gamma-Ga, (130) surface | r²SCAN | surface energy: 0.6 J/m2 [measured: Ga (Cmce): mean surface energy = 0.77 J/m² (293 K)]
Pr2Ti2O5S2 (I4/mmm, No. 139) | r2SCANh (remark: without LO-TO splitting) | highest zone-center phonon: 906 cm-1
Sn2P2Se6 (P2_1/c, No. 14) | phonons at Γ and the response to a field (r2SCAN+rVV10) | static permittivity, as AMSET was given it: 41.3 | polar phonon's effective energy: 14 meV
TbCu3Te3 (R-3, No. 148) | HSE (remark: 4f levels left out) | computed band gap: 1.3 eV
K3MoO4 (Pmn2_1, No. 31) | r²SCAN (remark: without LO-TO splitting) | highest zone-center phonon: 785 cm-1
BaIn2Te4 (Cccm, No. 66) | r²SCAN | electronic permittivity: 7.47
skutterudite LaFe4As12 | r²SCAN | lowest plasma frequency of any direction: 1.14 eV | highest plasma frequency of any direction: 1.14 eV | plasma frequency along a: 1.14 eV | plasma frequency along b: 1.14 eV | plasma frequency along c: 1.14 eV | root-mean-square Fermi velocity: 1.45 10⁵ m/s
HgSbP (P3m1, No. 156) | r2SCAN+rVV10, with independent particles | film's extinction coefficient k at 193 nm: 1.97 | film's refractive index n at 193 nm: 0.74
Ti3SiN2 (P6_3/mmc, No. 194) | r2SCAN with the coupling to phonons | Sommerfeld coefficient γ in r2SCAN, with any correction for spin-orbit coupling: 8.31 mJ/(mol K²)
Li2Ti4O9 (C2/m) | HSE | computed band gap: 4.9 eV
Hf2ZrPb (Cmcm, No. 63) | r²SCAN | shear modulus: 50 GPa | Young's modulus: 129 GPa
Ti2ReRh (Fm-3m, No. 225) | the Boltzmann equation for a metal (r2SCAN, scaled by Ziman's formula, with PBEsol's spin-orbit correction) | phonon-limited resistivity at 77 K by Ziman's formula: 1.43 μΩ cm
Sc2TiO5 (Cmc2_1, No. 36), temperature: 300, mass of: Ti, mass: 178.0 | Boltzmann equation in the hybrid HSE06, with Ti's mass set to 178 | share of the lattice thermal conductivity that is tunnelling between modes at 300 K by the Boltzmann equation in HSE06, with one element's mass changed: 7.00 % | share of the heat-carrying phonons' scattering that is by four-phonon collisions at 300 K by the Boltzmann equation in HSE06, with one element's mass changed: 6.0 % | free path beyond which half of the heat is carried at 300 K by the Boltzmann equation in HSE06, with one element's mass changed: 57.9 nm | lattice thermal conductivity along a at 300 K by the Boltzmann equation in HSE06, with one element's mass changed: 9.15 W/(m K) | lattice thermal conductivity along b at 300 K by the Boltzmann equation in HSE06, with one element's mass changed: 5.98 W/(m K) | lattice thermal conductivity along c at 300 K by the Boltzmann equation in HSE06, with one element's mass changed: 7.00 W/(m K)
Ti2Ge3 (Cmce, No. 64) | r²SCAN | bulk modulus: 117 GPa
CrUO4 (Pbcn, No. 60), (001) surface | r²SCAN | surface energy: 1.4 J/m2
scheelite-type LuVO4 (I41/a) | HSE | computed least direct gap: 4.18 eV | computed band gap with spin-orbit coupling: 4.17 eV [measured: LuVO4 (I41/amd): band gap = 3.8 eV (single crystal), band gap = 3.76 eV (optical absorption)]
Hf6NiAl2 (P-62m) | r2SCAN, intrinsic part, bands filled at 300 K | spin Hall conductivity in r2SCAN with the spin along its own flow: 134 ħ/e S/cm | spin Hall conductivity in r2SCAN: -173 ħ/e S/cm
ZrSi2O6 (C2/c, No. 15) | AMSET (on r2SCAN's bands) | mobility of electrons in the photodiode: 2.3 cm²/(V s) | mobility of holes in the photodiode: 4.4 cm²/(V s)
Li2HgTl (P4/mmm, No. 123), (110) surface | r2SCAN+rVV10 | work function: 3.6 eV
Li7W5O16 (P1, No. 1) | r2SCAN+U with the gap of HSE06, with independent particles | film's extinction coefficient k at 365 nm: 0.28 | film's refractive index n at 365 nm: 2.50
hexagonal Sm(OH)3 | HSE (remark: 4f levels left out) | computed least direct gap: 5.50 eV
NdIr3B2 (P6/mmm) | r²SCAN | bulk modulus: 250 GPa
CuMg2AlSe4 (I-42m, No. 121) | PBEsol, with HSE06's band energies | acoustic phonons' share of the electrons' resistance, to the nearest 5%: 10 % | momentum relaxation time of electrons: 60 fs | electron mobility from full matrix elements, along the best axis: 570 cm²/(V s) | size of the Seebeck coefficient with 10¹⁸ electrons per cm³, by that model: 240 μV/K | electrons' density-of-states mass on HSE06's bands: 0.19 mₑ | electron mobility in the basal plane, where the crystal is tetragonal, trigonal or hexagonal: 530 cm²/(V s)
RbScF4 (Pmmn) | HSE | computed least direct gap: 8.59 eV
ZnBeTe2 (I-42d, No. 122) | HSEsol | formation energy: -0.5 eV/atom
BaGdCl5 (C2/c, No. 15) | Boltzmann equation in r2SCAN+rVV10 (remark: without scattering by spins) | ratio of the best direction's lattice thermal conductivity to the worst's at 300 K by the Boltzmann equation in r2SCAN: 1.82 | lattice thermal conductivity in its worst direction at 300 K by the Boltzmann equation in r2SCAN: 0.68 W/(m K) | mean lattice thermal conductivity in r2SCAN with dispersion forces at 300 K: 0.918 W/(m K)
La3Te (Pnma, No. 62) | r²SCAN | volume: 34 Å³/atom
Th6MnHg2 (P-62m, No. 189) | r²SCAN (remark: with spin-orbit coupling) | energy above competing phases: 46 meV/atom
forsterite (Mg2SiO4) (Pnma, No. 62) | Boltzmann equation in r2SCAN+rVV10 | share of the lattice thermal conductivity that is tunnelling between modes at 300 K by the Boltzmann equation in r2SCAN: 4.40 % | ratio of the best direction's lattice thermal conductivity to the worst's at 300 K by the Boltzmann equation in r2SCAN: 2.08 | lattice thermal conductivity in its worst direction at 300 K by the Boltzmann equation in r2SCAN: 7.31 W/(m K) | mean width of the phonons, as a share of their frequency, at 300 K by the Boltzmann equation in r2SCAN: 1.10 % | mean lattice thermal conductivity in r2SCAN with dispersion forces at 300 K: 11.9 W/(m K) [measured: thermal conductivity = 5.12 W/(m K) (forsterite, average over directions)]
Mg2Ni2Ga (C2/c, No. 15) | G0W0@r2SCAN | lifetime of electrons at 2 eV by G0W0: 6.6 fs | inelastic mean free path of electrons at 2 eV by G0W0: 4.8 nm | inelastic mean free path of electrons at 5 eV by G0W0: 1.6 nm | lifetime of holes at 2 eV by G0W0: 3.6 fs | inelastic mean free path of holes at 2 eV by G0W0: 0.4 nm
SrZrF6 (Cmme), temperature: 300 | HSE | lattice thermal conductivity in its best direction at 300 K by the Boltzmann equation in HSE06: 2.61 W/(m K) | mean lattice thermal conductivity with one isotope of each element at 300 K by the Boltzmann equation in HSE06: 2.09 W/(m K) | share of the heat-carrying phonons' scattering that is by four-phonon collisions at 300 K by the Boltzmann equation in HSE06: 18.0 % | free path beyond which half of the heat is carried at 300 K by the Boltzmann equation in HSE06: 3.5 nm | lattice thermal conductivity along a at 300 K by the Boltzmann equation in HSE06: 2.61 W/(m K) | lattice thermal conductivity along b at 300 K by the Boltzmann equation in HSE06: 1.98 W/(m K)
Si2ON2 (Cmc21) | r2SCAN, with a whole hole | cross-section at the first peak of the N K edge with a whole hole: 2.247 Mb | first peak of the N K edge with a whole hole: 402.84 eV | first inflection of the N K edge with a whole hole: 402.1 eV | tallest peak of the N K edge with a whole hole: 402.8 eV